Formula; Symmetry; Case; Theory; Remark; Result; expt.
t-sodium thiophosphate; -; -; revPBE+D3; -; V/N 19.8 Å^3/atom; volume 21.44 Å³/atom (300 K, diffraction)
sodium beta-alumina (NaAl11O17); -; -; RPBE; -; ΔE_f -2.75 eV atom⁻¹; -
calciotantite (CaTa4O11); -; on the r2SCAN structure; DD-r2SCANH with spin-orbit coupling; -; theoretical band gap 5.66 eV; band gap 4.5 eV (optical transmission)
ScNi2; Fd-3m; -; r2SCAN; -; unit-cell parameter a 6.845 Å; a = 6.906 Å (diffraction)
rhodium metal (Rh); -; -; HSEsol; -; "shear modulus of a randomly oriented polycrystal 189 GPa; E (polycrystalline average) 474 GPa; aggregate Poisson's ratio 0.254; elastic constant C11 515 GPa; elastic constant C12 225 GPa; elastic constant C13 225 GPa"; shear modulus 153 GPa, Young's modulus 386.4 GPa (fcc), Poisson's ratio 0.26 (fcc, 298 K, annealed), C11 413 GPa (single crystal), C12 194 GPa (single crystal)
BSb; F-43m; on the r2SCAN structure; evGW0; -; theoretical band gap 1.35 eV; -
Rb2In2(Te4O10)(TeO3)2; P-1; -; AM05; -; V/N 17.9 Å^3/atom; volume 17.27 Å³/atom (298 K, diffraction)
Ba2GaSe4; P21/c; -; BLYP; -; ΔE_f -1.49 eV atom⁻¹; -
C15 ZrZn2; Fd-3m; -; r2SCANh; -; unit-cell parameter a 7.360 Å; a = 7.397 Å (diffraction)
CrB-type PrNi; -; -; B3LYP; -; V/N 23.3 Å^3/atom; volume 22.06 Å³/atom (diffraction)
gadolinium aluminate perovskite; -; -; PBE; -; "shear modulus of a randomly oriented polycrystal 108 GPa; E (polycrystalline average) 270 GPa; aggregate Poisson's ratio 0.254; elastic constant C11 273 GPa; elastic constant C12 118 GPa; elastic constant C13 111 GPa"; shear modulus 120 GPa (perovskite, isotropic aggregate)
Re3B; Cmcm; -; vdW-DF2; -; ΔE_f -0.11 eV atom⁻¹; -
lead germanate (Pb5Ge3O11); P3; -; r2SCAN; -; "shear modulus of a randomly oriented polycrystal 22.9 GPa; E (polycrystalline average) 57.0 GPa; aggregate Poisson's ratio 0.247; elastic constant C11 68.2 GPa; elastic constant C12 25.5 GPa; elastic constant C13 16.2 GPa"; shear modulus 23.91 GPa (trigonal, single crystal, 298 K, Hill average of single-crystal constants, adiabatic, resonance), Poisson's ratio 0.249 (trigonal, single crystal, 298 K, Hill average of single-crystal constants, adiabatic, ultrasonic pulse), C11 67.8 GPa (298 K, ultrasonic pulse superposition), C12 25.7 GPa (298 K, ultrasonic), C13 18.9 GPa (298 K, ultrasonic)
zero-dimensional perovskite tetracesium lead hexabromide; R-3c; -; vdW-DF2; without LO-TO splitting; highest Γ-point phonon frequency 116 cm^-1; Cs4PbBr6 (R-3c): highest zone-centre phonon 126 cm⁻¹ (film, Raman spectroscopy)
CaMg2Bi2; P-3m1; -; r2SCAN; -; V/N 30.1 Å^3/atom; volume 29.76 Å³/atom (diffraction)
perovskite rubidium cobalt fluoride; -; -; revPBE+D3; -; ΔE_f -2.13 eV atom⁻¹; -
Tm2CdS4; Fd-3m; -; revPBE+D3; -; unit-cell parameter a 11.024 Å; a = 11.085 Å (spinel)
Eu3In2P4; Pnnm; -; PBE; -; net magnetic moment μ 2.32 μB/atom; -
zinc-blende mercury telluride; -; -; revTPSS; -; V/N 35.4 Å^3/atom; volume 33.85 Å³/atom (diffraction)
L21 Ru2VSi; -; -; optB88-vdW; -; unit-cell parameter a 5.938 Å; -
spinel zinc cobaltite; -; -; r2SCAN; -; unit-cell parameter a 8.060 Å; a = 8.124 Å (spinel)
CeSi; Pnma; -; optB86b-vdW; -; net magnetic moment μ 0.40 μB/atom; saturation moment per atom 0.875 μB (orthorhombic FeB-type, single crystal)
orthopyroxene-type manganese metagermanate; -; -; r2SCAN+U; -; "unit-cell parameter a 5.480 Å; b-axis lattice constant 19.335 Å; c 9.270 Å"; a = 5.477, b = 19.267, c = 9.248 Å (diffraction, on the paper's own axes)
berthierite (FeSb2S4); -; -; revTPSS; -; Fe spin magnetic moment m_s 0.00 μB; -